{"compound": "rock salt cesium hydride", "method": "PBE", "V/N [A^3/atom]": 33.3, "measured": "volume 32.40 Å³/atom (diffraction)"}
{"compound": "Ir2As (iridium arsenide)", "space_group": "Fm-3m, No. 225", "system": "no spin", "method": "r²SCAN", "V/N [A^3/atom]": 15.7}